First-principles data

compound  symmetry  system  expt.  theory  remark  result
WS2  P63/mmc  -1% biaxial strain parallel to (0001)  -  DFT (LDA)  -  min. optical phonon freq. at Γ (imag. as negative) 32.82 cm⁻¹
ordered AlP0.5As0.5  R3m  uniaxial [0001] strain of +1.5%  -  DFT-r2SCAN  -  volume 21.9 Å^3/atom
RuNiSi2  Pmn21  -  -  PET-OMat-S (machine-learned potential)  -  enthalpy of formation -0.55 eV atom⁻¹
PbSrSn2O6  P4/mmm  -  -  MACE-MPA-0 (machine-learned potential)  -  volume 13.9 Å^3/atom
Hf2Ni2Al  P4/mbm  +1.6% biaxial strain parallel to (001)  -  PET-MAD-S 1.6 (machine-learned potential)  -  E(ε) − E(0) 5.441 meV per atom; ⟨σ_∥⟩ (tension positive) 3.459 GPa
Mg2SnGeN4  Pc  -  -  DFT-PBE  -  calculated E_gap 1.70 eV
ScPb2NbO6  Amm2  -3% biaxial strain parallel to (100)  -  DFT-PBE  -  volume 13.8 Å^3/atom
B4N3As  Amm2  -  -  rVV10  -  volume 11.3 Å^3/atom
CrSBr  Pmmn  -  -  vdW-DF  -  enthalpy of formation -1.06 eV atom⁻¹
ZrNbP  Pnma  -2.4% biaxial strain in the (001) plane  unstrained ZrNbP (Pnma): volume 17.08 Å³/atom (diffraction)  DFT-PBEsol  -  volume 16.1 Å^3/atom
Pb3ZrTi2O9  Cmmm  at 2.5 GPa  -  DFT-PBEsol  -  volume 12.6 Å^3/atom
WReS2Te2  P3m1  -  -  optB88-vdW  -  volume 22.0 Å^3/atom
PtMn2  Immm  -  -  PET-OMat-S (machine-learned potential)  not the ground state  K_0 180 GPa
L12 PdFe3  -  AFM, alternating (111) planes  -  DFT-PBE  -  magnetization M 0.00 μB/atom
Ru2PtNi  P-6m2  -  -  PET-OMat-S (machine-learned potential)  -  single-crystal elastic constant C44 82.72 GPa; Hill-averaged Poisson ratio 0.331; longitudinal sound velocity v_l (polycrystalline) 5.347 km/s; polycrystalline transverse sound velocity 2.687 km/s; Debye temperature (elastic) 375.7 K
Ta2NbP3  P-6m2  -  -  PET-OMAD-S (machine-learned potential)  -  single-crystal elastic constant C44 183.4 GPa